1. ordered AlAs0.2Sb0.8 (space group R3m): GGA-PBEsol volume per atom 28.0 Å³/atom
2. Sr2HfPbO6 (space group Fm-3m): r²SCAN (remark: doubtful) electron effective mass 0.34 m_e
3. Na3PaF8 (space group I4/mmm), +1.2% axial strain in the [001] direction: r2SCANh computed smallest direct gap 6.075 eV
4. RuNi3Si8 (space group R-3m): LAK mean density of states in a window of roughly ±0.4 eV centred on EF 0.244 states/eV per atom
5. Ni4AgAuSn2 (space group P4/mmm), biaxially strained by +1.5% in the (001) plane: GGA-PBE volume per atom 14.9 Å³/atom
6. Sn2CGe (space group P-6m2): r²SCAN mean density of states in a window of roughly ±0.2 eV centred on EF 0.607 states/eV per atom
7. ordered Hf0.5Zr0.5SiO4 (space group I-4m2), +2.4% axial strain in the [100] direction: GGA-PBE (remark: without LO-TO splitting) highest Γ-point phonon frequency 969 cm⁻¹ [experiment: unstrained Hf0.5Zr0.5SiO4 (alloy, I41/amd): highest zone-centre phonon 1014 cm⁻¹ (Raman spectroscopy)]
8. Mg7ZnSe6Te2 (space group Amm2): LDA electron effective mass 0.17 m_e
9. Sr2BN2Br (space group R-3m), (0001) biaxial strain, ε∥ = -3%, ε⊥ = 0: GGA-PBEsol (remark: doubtful) harmonic mean of the directional hole effective masses 2.827 m_e
10. ordered Hf0.6Zr0.4N (space group I4/mmm), [100], [001] shear strain component = +4.5%: MACE-MPA-0 (machine-learned potential) strain energy 7.845 meV per atom, shear stress τ 4.748 GPa
11. PtPdSe2S2 (space group P21), +3% axial strain along [100] at fixed cross-section: rev-vdW-DF2 strain energy 9.149 meV per atom, σ (uniaxial, tension positive) 4.664 GPa
12. KHg (space group P-1), biaxially strained by +1.5% in the (001) plane: GGA-PBEsol computed Eg 0.00 eV [experiment: unstrained KHg (P-1): band gap 0 eV (a metal, no gap)]